- cubic strontium zirconate (space group Pm-3m): B3LYP computed minimum direct energy gap 5.598 eV
- SrTiO<sub>3</sub> (strontium titanate) (space group Pm-3m), on the lattice of SrHfO3: r2SCAN meta-GGA (remark: doubtful) electron band mass 0.68 m_e; vs observed: SrTiO3 (Pm-3m): electron mass = 1.5 mₑ (a cyclotron mass, at a low temperature, by quantum oscillations, on electron-doped single crystals)
- wurtzite InSb (space group P63mc): GGA-PBE stiffness matrix element C44 15.43 GPa, Voigt-Reuss-Hill Poisson ratio ν<sub>VRH</sub> 0.281, calculated Vickers hardness (empirical relation) 2.825 GPa, polycrystalline longitudinal elastic wave velocity v<sub>l</sub> 3.378 km/s, shear sound speed (polycrystalline) 1.865 km/s, Debye temperature from elastic constants 186.5 K; vs observed: InSb (F-43m): microindentation hardness = 220 kgf/mm², longitudinal speed of sound = 3.4 km/s, transverse speed of sound = 1.91 km/s (293 K), Debye temperature = 203 K; InSb (sphalerite, F-43m): Poisson's ratio = 0.27
- TiSiO<sub>4</sub> (titanium orthosilicate) (space group C2): LAK computed minimum direct energy gap 4.575 eV
- ZrSiC<sub>2</sub> (space group P6<sub>3</sub>mc): PET-OMAD-S (machine-learned potential) ΔH<sub>f</sub> 0.01 eV atom⁻¹
- Na2FeO4 (space group Cmcm): HSE06 hybrid DFT magnetic moment 0.29 μB/atom
- La<sub>2</sub>MnFeO<sub>6</sub> (space group P4/mmm), at 5 GPa: r2SCAN meta-GGA DOS at the Fermi level 0.265 states/eV per atom, spin polarization ratio near the Fermi energy -39.71 %
- rhombohedral ScCuO<sub>2</sub>, at 1.5 GPa: GGA-PBEsol atomic volume 12.5 Å^3/atom; vs observed: ScCuO2 (R-3m) at ambient pressure: volume = 12.75 Å³/atom (diffraction)
- Al$_2$FeBiO$_6$ (space group No. 146): GGA-PBEsol (remark: not the ground state) magnetic moment 0.50 μB/atom
- Sn$_2$KAsBr$_2$ (space group No. 187): r2SCAN meta-GGA atomic volume 31.1 Å^3/atom
- BaScAg<sub>2</sub>Sb<sub>4</sub> (space group P4mm): PET-OMAD-S (machine-learned potential) (remark: without LO-TO splitting) highest phonon wavenumber at q = 0 (without LO–TO splitting) 175 cm^-1
- willemite-II Si3N4 (space group I-43d), +3% biaxial strain in the (001) plane, other dimensions held: r2SCAN+rVV10 (remark: doubtful) harmonic mean of the directional hole effective masses 1.353 m_e
- BN (boron nitride) (space group P-6m2), at 8 GPa: vdW-DF-cx atomic volume 7.7 Å^3/atom; vs observed: BN (F-43m) at ambient pressure: volume = 5.91 Å³/atom (diffraction)
- Al4P3As (space group I-42m), +1% biaxial strain in the (001) plane, other dimensions held: rSCAN harmonic mean of the directional hole effective masses 0.388 m_e, energy relative to the unstrained structure 2.447 meV/atom, average in-plane stress (σ<sub>xx</sub> + σ<sub>yy</sub>)/2 (tensile > 0) 1.894 GPa
- bismuth-IV: GGA-PBEsol a-axis length 11.34 Å, b 6.663 Å, lattice constant c 6.533 Å, theoretical density 11.24 g/cm³, average nearest-neighbor distance 3.292 Å, distance from bismuth to the closest atom in its first coordination shell 3.251 Å; vs observed: Bi (Cmce): a = 4.53, c = 4.87 Å (film, 1 layer, 295 K, STM, on the paper's own axes); Bi (R-3m): density = 9.747 g/cm³ (at STP)
- Ba<sub>2</sub>ZrSnO<sub>6</sub> (space group P4/mmm), +1.2% biaxial strain in the (001) plane: MACE-MPA-0 (machine-learned potential) atomic volume 15.3 Å^3/atom
- CoNiAl<sub>2</sub> (space group Pmn2<sub>1</sub>): PET-OMat-S (machine-learned potential) lowest ω<sub>opt</sub>(Γ) (< 0 if imaginary) 65.65 cm^-1
- In2Ga3AlN6 (space group Pm), +0.75% biaxial strain in the (001) plane: HSE06@PBE computed minimum direct energy gap 1.579 eV
- magnesioferrite (magnesium ferrite): GGA-PBE (remark: not the ground state; doubtful) average DOS within approximately ±0.4 eV of the Fermi level 0.456 states/eV per atom, max. atomic spin moment m<sub>s</sub> 3.824 Bohr magnetons; vs observed: ordered moment = 2.48 μB (spinel, for Fe, Fe3+ on octahedral B site, 14 mol% Mg on A sites, neutron diffraction)
- ordered Sc<sub>0.5</sub>In<sub>0.5</sub>N (space group Cm): GW (G0W0 from PBEsol) computed minimum direct energy gap 2.201 eV
- CoAl (cobalt aluminide) (space group P-3m1), on the lattice of CoFe: GGA-PBEsol magnetic moment 0.00 μB/atom
- K<sub>4</sub>PtNi (space group R-3m): PET-OMat-S (machine-learned potential) atomic volume 38.4 Å^3/atom
- TaW2Mo (space group P2/m), -2% uniaxial strain along [010]: EAM (force field) energy relative to the unstrained structure 6.746 meV/atom, uniaxial stress σ (positive in tension) -6.582 GPa
- In2CO (space group R-3m): DFT-LDA average DOS within approximately ±0.2 eV of the Fermi level 0.197 states/eV per atom, ⟨v<sub>F</sub>⟩ 5.037 10⁵ m/s
- C54 titanium disilicide (space group Fddd): DFT-LDA maximum distance from Si to its first-shell neighbors 2.748 Å
- Ca<sub>2</sub>BiNbO<sub>6</sub> (space group P4/mmm): SevenNet-0 (machine-learned potential) ΔH<sub>f</sub> -2.11 eV atom⁻¹
- SiIn (space group I-4m2): PET-OMat-S (machine-learned potential) atomic volume 21.6 Å^3/atom
- Mg2CuZnO4 (space group R3m): WC magnetic moment 0.12 μB/atom
- TiNi<sub>4</sub>As<sub>2</sub> (space group P4<sub>2</sub>/mnm), +1.5% uniaxial strain along [110]: GGA-PBEsol a-axis length 6.911 Å, lattice constant c 3.686 Å, theoretical density 8.159 g/cm³, average nearest-neighbor distance 2.368 Å, distance from nickel to the closest atom in its first coordination shell 2.293 Å, maximum distance from Ni to its first-shell neighbors 2.559 Å
- perovskite cesium cadmium fluoride, +1% biaxial strain in the (001) plane: SevenNet-0 (machine-learned potential) (remark: without LO-TO splitting) highest phonon wavenumber at q = 0 (without LO–TO splitting) 338 cm^-1
- Ga<sub>2</sub>TiO<sub>5</sub> (space group C2/c): GGA-PBE distance from oxygen to the closest atom in its first coordination shell 1.882 Å, maximum distance from O to its first-shell neighbors 2.111 Å
- Ge2Si (space group P3m1), +2% uniaxial strain along [11-20]: r2SCAN meta-GGA mean lateral strain ε<sub>lat</sub> -0.336 %